Simulation summary

According to r²SCAN, Ca2TiO4 [I4/mmm] has a median optical transition energy of 7.498 eV.
At the DD-RSH-CAM+SOC level, C8H6Br4 [P-1] (at 6 GPa) shows a calculated bandgap energy of 4.66 eV.
At the PBEsol+DMFT level, cobalt monoselenide (CoSe) [P4_2/mmc, No. 131] shows a largest lasting magnetic moment of any d shell in the paramagnetic regime of 0.980 Bohr magnetons, a maximum instantaneous local moment of a d shell of 1.634 Bohr magnetons and a mass enhancement m*/m of 2.941.
At the PBEsol level, BaInAlF6 [P312, No. 149] shows a mean atomic volume of 18.5 Å³/atom.
At the SevenNet-0+D3(BJ) (machine-learned potential) level, C10H2F2O2S2 [C2/c] shows a lowest optical phonon frequency at Γ (imaginary shown as negative) of 21.98 cm^-1.
In the lab, C7H9N (Fdd2) shows a volume of 9.48 Å³/atom (120 K, diffraction). According to vdW-DF3-opt2, C7H9N [Fdd2] has a mean atomic volume of 8.8 Å³/atom.
At the MACE-MPA-0 (machine-learned potential) level, FePt6Ag [I4/mmm] shows a mean atomic volume of 15.5 Å³/atom.
At the PBEsol level, SiC2N4 [Pn-3m, No. 224] (+1.2% (111) biaxial strain) shows a photon energy at which the absorption coefficient reaches 10 μm⁻¹ of 4.324 eV, a spectral reflectance at 589 nm of 8.071 %, a refractive index n (λ = 589 nm) of 1.794, an Im(ñ) at 589 nm of 0.000, a refractive index n (λ = 193 nm) of 1.168 and an Im(ñ) at 193 nm of 1.177.
At the r²SCAN level, RhPd4Zn5 [P4/mmm] (+1% uniaxial strain along [001]) shows a density of states within about 0.2 eV of the Fermi energy of 0.270 states/eV per atom, a strain energy E_s of 0.598 meV per atom and a longitudinal stress in uniaxial tension (+) or compression (−) of 1.353 GPa.
At the rVV10 level, Zn2HgP6F6 [C2/m, No. 12] (remark: without LO-TO splitting) shows a highest phonon wavenumber at q = 0 (without LO–TO splitting) of 516 cm^-1.
According to PBEsol, Mn4HgGaC2 [P-6m2, No. 187] (ferromagnetic configuration) has a calculated bandgap energy of 0.00 eV.
According to PBEsol+DMFT, Mg6MnAs2 [P-62m, No. 189] has a calculated bandgap energy of 0.00 eV.
At the PBEsol level, Hg4SSe3 [Amm2, No. 38] shows an E_f of -0.19 eV/atom.
At the r²SCAN+D3(BJ) level, GeCl2F2 [Fdd2, No. 43] shows a calculated direct band gap of 5.190 eV.
At the MACE-MPA-0 (machine-learned potential) level, BaScCoO6 [P312, No. 149] (remark: without LO-TO splitting) shows a highest phonon wavenumber at q = 0 (without LO–TO splitting) of 606 cm^-1.
According to BEEF-vdW, Li4Sr4As3P [Pm, No. 6] (at 1 GPa) has an electron effective mass of 0.50 m_0.
According to r²SCAN+D4, Sr2CaPBi [P4/mmm, No. 123] (at 1.5 GPa) has a mean atomic volume of 34.4 Å³/atom.
At the r²SCAN level, NiPdAuZn3 [I4/mmm, No. 139] (+1.5% (110) biaxial strain) shows an ε_zz (z normal to the (110) plane) of -1.507 %.
According to RS-DDH, LiAgC2N2 [R-3m, No. 166] has a calculated direct band gap of 4.010 eV and a median optical transition energy of 9.293 eV.
According to PBEsol, V3WSi2C6 [P3m1] (P3m1 order with 8% unlike pairs) has a calculated density of 5.752 g/cm^3, a nearest-neighbor distance averaged over all atoms of 1.915 Å, a unit-cell parameter a of 3.109 Å and a c-axis lattice parameter of 32.06 Å.
At the r²SCAN level, BaAg2As2 [I4/mmm, No. 139] (+1.6% [001] uniaxial strain, lateral dimensions fixed) shows a nearest-neighbor distance averaged over all atoms of 2.856 Å, a shortest center-to-vertex distance in the Ba coordination polyhedron of 3.491 Å and a longest Ba–X distance (X = first-shell neighbor) of 3.661 Å.
At the PBEsol level, Mo2WMn6Si3 [C2/m] shows a mean atomic volume of 11.8 Å³/atom.
At the BEEF-vdW level, Y2CI2 [P-3m1] shows an isotropic shear modulus μ (Hill approximation) of 15.38 GPa, an E_Hill of 38.98 GPa, a C11 of 104.6 GPa, a C12 of 29.21 GPa and a C13 of 5.20 GPa.
According to r²SCAN, Sn4S3Te [C2/m, No. 12] has a mean atomic volume of 26.4 Å³/atom.
At the PET-OMAD-S (machine-learned potential) level, La2InO2 [I4/mmm] (-0.8% biaxial strain in the (001) plane) shows a mean atomic volume of 23.0 Å³/atom.
According to HSE06, Mo3Mg [Pm-3n] (on the lattice of Mo3Zn) has a calculated bandgap energy of 0.00 eV.
According to PBEsol, Ti5TaSb2 [P-4m2, No. 115] (+2% [001] uniaxial strain, lateral dimensions fixed) has a strain energy E_s of 4.595 meV per atom and a longitudinal stress in uniaxial tension (+) or compression (−) of 4.443 GPa.
At the SCAN0 level, In3AlSb4 [Pc, No. 7] shows a calculated bandgap energy of 1.40 eV.
At the r²SCAN level, Ga5N3P2 [R3m, No. 160] shows a mean atomic volume of 14.7 Å³/atom.
According to SCAN+rVV10, TaBAsO [P4/nmm, No. 129] has a density of states within about 0.2 eV of the Fermi energy of 0.431 states/eV per atom.
At the r²SCAN level, ZrFeCo4 [F-43m, No. 216] (-3.6% (001) biaxial strain) shows a density of states within about 0.2 eV of the Fermi energy of 0.765 states/eV per atom, a DOS spin polarization near E_F of -47.23 %, a highest spin magnetic moment among all atomic sites of 3.084 Bohr magnetons, an orbital magnetic moment of the most magnetic element of 0.068 Bohr magnetons, a strain energy E_s of 21.75 meV per atom and an average in-plane stress (σ_xx + σ_yy)/2 (tensile > 0) of -8.294 GPa.
According to MACE-MPA-0 (machine-learned potential), CoPtPd2 [I-4m2, No. 119] has a mean atomic volume of 14.6 Å³/atom.